Computed values

According to r2SCAN, orthorhombic CaMoO3 (No. 62) has a net magnetic moment μ of 0.0 Bohr magnetons per atom. At the HSE06 level, hexagonal SrBi4Si3O13 (No. 173) shows a calculated smallest direct gap of 5.06 eV. At the r2SCAN level, tetragonal Co3B4 (No. 115) shows a cell volume per atom of 8 Å³/atom. At the phonons at Γ and the response to a field (r2SCAN+rVV10) level, tetragonal CuAuAl2Te4 (No. 82) (temperature: 300, bands: hse06, carriers: electrons, doping: 19) shows a static permittivity entered in the AMSET transport calculation of 11.3 and an effective PO phonon energy ħω_PO of 24 meV. According to r2SCAN+rVV10, monoclinic LiTe3 (No. 5) (spin-restricted) has a ρ of 5.13 g/cm3 and an E_coh per atom of 2.65 eV per atom. In the lab, LiTe3 (trigonal, P-3c1) shows a density of 5.53 g/cm³ (X-ray density). At the HSE06 level, SnGe5Si4 (I-4) (temperature: 300) shows a HSE06 lattice thermal conductivity κ_lat in the c direction at 300 K from the phonon Boltzmann equation of 39.06 W m-1 K-1. According to r2SCAN+rVV10, rhombohedral ordered Hg0.2Cd0.8Te (No. 160) has a cell volume per atom of 35 Å³/atom. At the PBEsol level, C11b niobium disilicide shows a cell volume per atom of 14 Å³/atom. As measured, NbSi2 (P6222) has a volume of 14.60 Å³/atom (diffraction). At the r2SCAN level, rhombohedral ZrTiCN (No. 160) shows a cell volume per atom of 11 Å³/atom. At the an optimally tuned hybrid (PBE-based) level, rhombohedral TlCu3In6SiTe13 (No. 146) shows an optimally tuned short-range exact-exchange fraction of 27.0 % and a mean-square spread of the Wannier orbital chosen for optimal tuning of 3.26 Å². At the r2SCAN level, the (121) facet of tetragonal Li2EuHfF8 (No. 82) (remark: may be polar) shows a surface energy σ of 0.6 J/m2. According to HSEsol, tetragonal Ta2VO6 (No. 136) has a formation energy per atom of -3.0 eV per atom. According to r2SCAN, tetragonal PtZn4 (No. 87) has a ρ of 10.85 g/cm3, an energy above the lowest-energy combination of other phases of 24 meV atom⁻¹, an E_coh per atom of 2.64 eV per atom and a DOS at E_F of 0.21 per eV per atom. At the HSE06 level, delafossite copper aluminum oxide (No. 166) shows a net magnetic moment μ of 0.0 Bohr magnetons per atom. At the r2SCAN, from the elastic constants level, trigonal Li8ZrW6N12 (No. 162) shows a longitudinal sound velocity v_l (polycrystalline average) of 6.28 km s⁻¹, a v_t (polycrystal) of 3.98 km s⁻¹ and a Debye characteristic temperature from elastic data of 608 K. According to r2SCAN+rVV10, TiCdAl38Sb40 (P-4) has a ρ of 4.28 g/cm3, an energy above the lowest-energy combination of other phases of 27 meV atom⁻¹ and an E_coh per atom of 3.47 eV per atom.